Calculated properties

With SevenNet-0 (machine-learned potential), we obtain for Sn<sub>15</sub>C (tin carbide) (space group Amm2) a ΔH<sub>f</sub> of 0.22 eV per atom.
Calculations on ordered Cd<sub>0.5</sub>Hg<sub>0.5</sub>Se<sub>0.5</sub>Te<sub>0.5</sub> (space group R3m) with GGA-PBE yield a ΔH<sub>f</sub> of -0.33 eV per atom.
Calculations on Pd<sub>5</sub>NiGe<sub>3</sub> (palladium nickel germanide) (space group Amm2) with r²SCAN yield a ΔH<sub>f</sub> of -0.49 eV per atom.
Calculations on Sr2ZrTiO6 (space group P4/mmm) with r2SCAN+rVV10 yield a ΔH<sub>f</sub> of -3.55 eV per atom.
With MACE-MPA-0 (machine-learned potential), we obtain for Ca<sub>2</sub>Zn<sub>5</sub>O<sub>7</sub> (calcium zinc oxide) (space group R3m) a ΔH<sub>f</sub> of -1.88 eV per atom.
With PBE+D3, we obtain for ordered BaAgP<sub>0.5</sub>As<sub>0.5</sub> (space group P-6m2) a ΔH<sub>f</sub> of -0.79 eV per atom.
With SevenNet-l3i5 (machine-learned potential), we obtain for Zn<sub>3</sub>Bi<sub>2</sub> intermetallic (space group Pn-3m) a ΔH<sub>f</sub> of 0.19 eV per atom.
With GGA-PBE, we obtain for TaVN<sub>2</sub> (tantalum vanadium nitride) (space group P3m1) a ΔH<sub>f</sub> of -0.81 eV per atom.
When InSb (F-43m) is measured, the formation enthalpy is -30.5 kJ/mol. Calculations on InSb (indium antimonide) (space group Immm) with GGA-PBE yield a ΔH<sub>f</sub> of 0.01 eV per atom.
With LDA, we obtain for Sn2Si3 (space group Imm2) a ΔH<sub>f</sub> of 0.14 eV per atom.
When VB2 (hexagonal, P6/mmm) is measured, the formation enthalpy is -203.9 kJ/mol. Calculations on VB<sub>2</sub> (vanadium boride) (space group P6<sub>3</sub>/mmc) with GGA-PBEsol yield a ΔH<sub>f</sub> of -0.69 eV per atom.
Calculations on Ni<sub>3</sub>SO<sub>6</sub> (space group R3) (spins ferromagnetic) with GGA-PBE yield a ΔH<sub>f</sub> of -0.63 eV per atom.
With LDA, we obtain for Hf<sub>3</sub>Ni<sub>4</sub> intermetallic (space group R-3) (remark: doubtful: it includes the strain energy of another functional's geometry) a ΔH<sub>f</sub> of -0.49 eV per atom.
Calculations on ordered Ni<sub>2</sub>Ge<sub>0.5</sub>Si<sub>0.5</sub> (space group P-6) with MACE-MPA-0 (machine-learned potential) yield a ΔH<sub>f</sub> of -0.43 eV per atom.
With GGA-PBEsol, we obtain for LaAl<sub>6</sub> intermetallic (space group P4/nbm) a ΔH<sub>f</sub> of -0.20 eV per atom.
With LDA, we obtain for GeZnSSe (space group P-6m2) (remark: doubtful: it includes the strain energy of another functional's geometry) a ΔH<sub>f</sub> of -0.17 eV per atom.